HSE gives Cs2BiSb (P212121) a calculated band gap of 0.86 eV.
r2SCAN+rVV10 gives Li3ScTi4Co2Ni3Ge5 (P1) a calculated band gap of 0.98 eV.
r²SCAN predicts that Al3Ni2Tb (P6/mmm, hexagonal) (remark: 4f levels left out) has a calculated band gap of 0.00 eV.
DD-r2SCANH with spin-orbit coupling predicts that MgZn7Pd2O10 (Pmm2) has a calculated band gap of 2.40 eV.
an optimally tuned hybrid with spin-orbit coupling gives TcVN4H4 (Pbcm, orthorhombic) a calculated band gap of 1.74 eV.
Experimentally, Bi4Ti3O12 (Aea2) has a band gap of 3.33 eV (orthorhombic layered perovskite (Aurivillius), powder, UV-vis diffuse reflectance spectroscopy). r2SCANh predicts that orthorhombic BIT (Aea2, orthorhombic) has a calculated band gap of 3.73 eV.
Measurements on HfSiO4 (amorphous) find a band gap of 6.0 eV. HSE predicts that reidite-type hafnium orthosilicate has a calculated band gap of 6.73 eV.
HSE predicts that SnPtS (Pca2_1, orthorhombic) has a calculated band gap of 1.02 eV.
r2SCAN+rVV10 gives Sn3TeS5 (I2_12_12_1, orthorhombic) a calculated band gap of 1.34 eV.
HSE gives PbAg3Li3Br8 (R3m, rhombohedral) a calculated band gap of 3.19 eV.
r²SCAN predicts that TaNbMoSi6 (P2) has a calculated band gap of 0.00 eV.
r²SCAN predicts that Mg5LiB12 (P6/mmm, hexagonal) has a calculated band gap of 0.00 eV.